{"compound": "ReS8TiV2", "space_group": "Pmm2, no. 25", "method": "r2SCAN+D3(BJ)", "density [g/cc]": 4.662, "mean nearest-neighbour distance [angstrom]": 2.357, "a-axis lattice constant [angstrom]": 3.173, "lattice parameter b [angstrom]": 12.04, "c-axis lattice parameter [angstrom]": 5.523, "average distance from the Re site to its 6 nearest neighbors [angstrom]": 2.378}
{"compound": "AlO3Si", "space_group": "P-31m, no. 162", "system": "-1% axial strain in the [1-100] direction", "method": "hybrid DFT (HSE06)", "remark": "doubtful", "effective mass of electrons [mₑ]": 2.42}
{"compound": "CuGaSe3Zn", "space_group": "Cc, no. 9", "method": "B3LYP", "calculated Eg [eV]": 1.66}
{"compound": "ordered Cd0.25Mg0.75O", "space_group": "Pmm2, no. 25", "method": "HSE03", "strong-absorption edge at α = 10 × 10⁴ cm⁻¹ [eV]": 4.027, "reflectance at 589 nm [%]": 8.196, "index of refraction at 589 nm": 1.802, "extinction coefficient at 589 nm": 0.000, "index of refraction at 193 nm": 1.835, "extinction coefficient at 193 nm": 0.314}
{"compound": "Ni2Rh3", "space_group": "R-3m, no. 166", "method": "revTPSS", "net spin moment [μ_B/atom]": 0.32}
{"compound": "BaAl2Ga2O7", "space_group": "P63/m", "system": "at 4.5 GPa", "method": "DFT (r2SCAN)", "Debye temperature from elastic constants [K]": 585.2}
{"compound": "Ga2LaZn4", "space_group": "Cmmm, no. 65", "method": "DFT (PBEsol)", "incompressibility [GPa]": 83}
{"compound": "Ni2Si6Ti", "space_group": "P-3m1, no. 164", "method": "PET-OMat-S (machine-learned potential)", "volume per atom [Å³ per atom]": 14.4}
{"compound": "Ce4GeIn2Pt3", "space_group": "Amm2, no. 38", "method": "PET-OMat-S (machine-learned potential)", "formation energy [eV per atom]": -0.93}
{"compound": "Ga2InLa3Rh2", "space_group": "Amm2, no. 38", "method": "BEEF-vdW", "calculated Eg [eV]": 0.00}
{"compound": "CoO2Pt delafossite", "method": "DFT (PBEsol)", "volume per atom [Å³ per atom]": 10.1}
{"compound": "wurtzite lithium bromide", "experiment": "LiBr (NaCl structure, Fm-3m): band gap = 7.95 eV", "method": "HSE06@PBE", "calculated lowest direct bandgap [eV]": 6.064}
{"compound": "O3PbV", "space_group": "P21/m, no. 11", "system": "spins antiparallel between neighbouring (010) planes", "method": "TM", "remark": "doubtful: it includes the strain energy of another functional's geometry", "ΔE with respect to the FM-initialized state [meV per V atom]": 15.67}
{"compound": "Mo2O2ICl7", "space_group": "P1", "system": "+0.75% biaxial strain in the (100) plane", "method": "r2SCAN+rVV10", "first-shell O bond distance (max.) [angstrom]": 1.699, "perpendicular strain ε⊥ along the (100) normal [%]": -0.292}
{"compound": "C2H8N6NiS2", "space_group": "P21/c", "system": "at 4 GPa", "method": "rVV10", "remark": "doubtful", "hole conductivity effective mass (directional harmonic mean) [mₑ]": 5.518}
{"compound": "AlGa3S4Sn4", "space_group": "Pm, no. 6", "system": "under 3 GPa pressure", "method": "hybrid DFT (HSE06)", "remark": "doubtful: the cells may differ in a second way, such as a distortion that only some of them made, so their differences needn't come from the stated change", "D(E) averaged from about 0.4 eV below to about 0.4 eV above EF [states/eV per atom]": 0.216}
{"compound": "In4Mn2Sc", "space_group": "I4/mmm, no. 139", "method": "rev-vdW-DF2", "net spin moment [μ_B/atom]": 0.85}
{"compound": "Ni6SnZn", "space_group": "P-6m2, no. 187", "method": "MACE-MPA-0 (machine-learned potential)", "GH [GPa]": 66.04, "Young's modulus (Voigt–Reuss–Hill average) [GPa]": 174.8, "elastic modulus C11 [GPa]": 258.5, "elastic modulus C12 [GPa]": 131.1, "elastic modulus C13 [GPa]": 104.9, "elastic modulus C33 [GPa]": 289.8}
{"compound": "Co6Pd2FeNi", "space_group": "Amm2", "method": "DFT (r2SCAN)", "net spin moment [μ_B/atom]": 1.51}
{"compound": "Pb2SSn4Te5", "space_group": "P3m1, no. 156", "system": "+1.5% axial strain in the [11-20] direction", "method": "DFT (r2SCAN)", "volume per atom [Å³ per atom]": 32.6}
{"compound": "Ag2CuAsO4", "space_group": "P1", "method": "DFT (PBEsol)", "volume per atom [Å³ per atom]": 13.2}
{"compound": "CoFe5Pd4", "space_group": "Cmmm, no. 65", "method": "DFT (PBEsol)", "D(E) averaged from about 0.2 eV below to about 0.2 eV above EF [states/eV per atom]": 0.771, "near-EF spin polarization [%]": -61.05, "maximum site-projected spin moment [μ_B]": 2.883}
{"compound": "C5FeO5", "space_group": "C2/c, no. 15", "system": "under 2 GPa pressure", "method": "HSE06+D3", "remark": "doubtful: two programs disagree under rVV10", "effective mass of electrons [mₑ]": 3.33}
{"compound": "Al6Co5Pt", "space_group": "Cmmm, no. 65", "method": "PET-OMat-S (machine-learned potential)", "GH [GPa]": 63.61, "Young's modulus (Voigt–Reuss–Hill average) [GPa]": 169.7, "Poisson's ratio from the Hill-averaged bulk and shear moduli": 0.334, "longitudinal wave speed cL in a polycrystal [km/s]": 5.865, "isotropic aggregate VS [km/s]": 2.930, "Debye temperature from elastic constants [K]": 425.5}
{"compound": "Ag2CuFeO8Sb2", "space_group": "P-4, no. 81", "method": "DFT (LDA)", "net spin moment [μ_B/atom]": 0.32}
{"compound": "Sr2Mg2AgAu3Zn2", "space_group": "C2", "method": "MACE-MPA-0 (machine-learned potential)", "formation energy [eV per atom]": -0.47}
{"compound": "InCuBi2O2S2", "space_group": "P-4m2", "method": "rev-vdW-DF2", "formation energy [eV per atom]": -0.66}
{"compound": "RbAg2AuSe2", "space_group": "C2/m", "method": "r2SCAN+D3(BJ)-ATM", "formation energy [eV per atom]": -0.49}
{"compound": "Al3Hf2Os", "space_group": "P63/mmc, no. 194", "method": "DFT (PBEsol)", "D(E) averaged from about 0.4 eV below to about 0.4 eV above EF [states/eV per atom]": 0.640, "GH [GPa]": 100.9, "Young's modulus (Voigt–Reuss–Hill average) [GPa]": 251.1, "elastic modulus C11 [GPa]": 276.6, "elastic modulus C12 [GPa]": 104.0, "elastic modulus C13 [GPa]": 99.75}
{"compound": "CdO2Sn", "space_group": "Pmn21, no. 31", "system": "+1.5% axial strain in the [010] direction", "method": "r2SCAN+rVV10", "calculated lowest direct bandgap [eV]": 1.047}
{"compound": "post-aragonite calcium carbonate", "system": "under 6 GPa pressure", "method": "DFT (LDA)", "remark": "doubtful", "effective mass of electrons [mₑ]": 1.80}
{"compound": "AsS (arsenic monosulfide)", "space_group": "C2/c, no. 15", "system": "under 3 GPa pressure", "experiment": "AsS (P21/c) at ambient pressure: band gap = 2.4 eV (single crystal, photoconductivity threshold)", "method": "r2SCAN0", "calculated Eg [eV]": 2.48}